DFT results

AlCuNiTi (F-43m, No. 216) ((001) in-plane biaxial strain of -1%) was studied in SCAN+rVV10, where its volume equals 13 Å³ per atom. BrCdF2K (P4/mmm, No. 123) was studied in PET-MAD-S 1.6 (machine-learned potential), where its volume equals 22 Å³ per atom. W3Ta2C5 (P-6m2) was studied in vdW-DF2, where its density of states within about 0.2 eV of the Fermi level equals 0.464 states/eV per atom. Within WC, NiCu2Sn (P4/mmm) is found to have a density of states within about 0.2 eV of the Fermi level of 0.444 states/eV per atom and a mean Fermi velocity of 7.105 10⁵ m/s. Hf3MoN (Pm-3m, No. 221) was studied in PBEsol+DMFT, where its largest lasting moment of a d shell in the paramagnet equals 0.138 μB, its largest instantaneous moment of a d shell equals 1.809 μB and its mass enhancement of the quasiparticles equals 1.063. AlB5N6 (P3m1) (+2.25% biaxial strain in the (0001) plane) was studied in GFN1-xTB (tight binding), where its volume equals 7 Å³ per atom. YInI4 (C2/m) was studied in TPSS, where its computed smallest direct gap equals 1.187 eV. Within DFT-HSE06, Au3RbS2 (P-3m1, No. 164) (in the CsAu3S2 lattice) is found to have a computed smallest direct gap of 3.416 eV. Within DFT-PBEsol, barium antimonate (BaSb2O6) (C2/m, No. 12) (remark: doubtful) is found to have a hole mass (harmonic mean over directions) of 2.487 m_e. O5PTa (P4/nmm, No. 129) (at 5 GPa) was studied in DFT-PBEsol, where its static permittivity equals 14. Cd2Mg3Te6Zn (P1, No. 1) was studied in DFT-PBEsol, where its longitudinal speed of sound in a polycrystal equals 3.484 km/s, its transverse speed of sound in a polycrystal equals 1.697 km/s and its elastic Debye temperature equals 177.6 K. NiPt2Ru (Fm-3m, No. 225) (in the RuNiAl2 lattice) was studied in LDA (VWN), where its density of states within about 0.2 eV of the Fermi level equals 1.382 states/eV per atom, its mean Fermi velocity equals 2.728 10⁵ m/s, its spin polarisation near the Fermi level equals -11.79 % and its largest spin moment on one atom equals 0.785 μB. Within PET-OMat-S (machine-learned potential), Ti5TaSb2 (P-4m2) is found to have a lowest optical phonon at the zone centre (negative if imaginary) of 85.20 cm⁻¹. Within DFT-r2SCAN, AlGaIn2Sb4 (Cm, No. 8) is found to have a volume of 32 Å³ per atom. Within PET-OMat-S+D3(BJ) (machine-learned potential), Cs2CdCl2Br2 (I4/mmm) (remark: without LO-TO splitting) is found to have a top optical phonon of 208 cm⁻¹. Rh2Ta (Cmcm, No. 63) was studied in SevenNet-l3i5 (machine-learned potential) (remark: without LO-TO splitting), where its top optical phonon equals 191 cm⁻¹. Zn4S2SeTe (P-4m2) was studied in DFT-PBEsol, where its computed band gap equals 1.0 eV. Within rSCAN, CsLiSe (P4/nmm) is found to have an elastic constant C13 of 13.51 GPa, an elastic constant C33 of 27.99 GPa, an elastic constant C44 of 10.37 GPa, a Poisson's ratio (Hill average) of 0.243, a longitudinal speed of sound in a polycrystal of 2.980 km/s and a transverse speed of sound in a polycrystal of 1.737 km/s. Within DFT-r2SCAN, CaCrMnP2 (I-4m2, No. 119) (under biaxial strain of +3% in the (100) plane, other dimensions fixed) (remark: doubtful) is found to have a lowest optical phonon at the zone centre (negative if imaginary) of 109.5 cm⁻¹. Cd4S3Te (Cm, No. 8) was studied in HSEsol+SOC, where its lowest optical phonon at the zone centre (negative if imaginary) equals 33.12 cm⁻¹. Li10N3Br (P-6m2) was studied in DFT-HSE06, where its lattice constant a equals 7.334 Å, its lattice constant c equals 3.839 Å, its density equals 1.777 g/cm³, its mean distance to the nearest neighbour equals 2.030 Å, its shortest distance from Br to its first shell of neighbours equals 2.873 Å and its longest distance from Br to its first shell of neighbours equals 2.873 Å. When Li10N3Br (P-6m2) is measured, a = 7.416, c = 3.865 Å (powder X-ray diffraction). Within DFT-PBEsol, C (Fd-3m) (-1.5% biaxial strain in the (110) plane) is found to have an energy relative to the unstrained cell of 10.41 meV/atom and a mean in-plane stress, positive in tension of -19.93 GPa. Br4I2K2Te (I4/m, No. 87) was studied in DFT-PBEsol, where its computed smallest direct gap equals 2.107 eV. GaIn4PSb4 (R3m, No. 160) was studied in DFT-r2SCAN, where its lowest optical phonon at the zone centre (negative if imaginary) equals 27.68 cm⁻¹.